Simulation summary

[vdW-DF-cx] CsCl-type SnSb (Pm-3m): volume = 26.7 Å³ per atom [observed: SnSb (Fm-3m): volume = 28.79 Å³/atom (diffraction)]
[GGA-PBE] VNbCN (Pmm2, No. 25), under an applied pressure of 4 GPa: volume = 10.0 Å³ per atom
[SevenNet-l3i5+D3(BJ) (machine-learned potential)] Sn8CaBa7O24 (Pm-3m, No. 221): volume = 14.3 Å³ per atom
[r²SCAN] AlIn2Sb3 (I-4m2, No. 119): volume = 33.2 Å³ per atom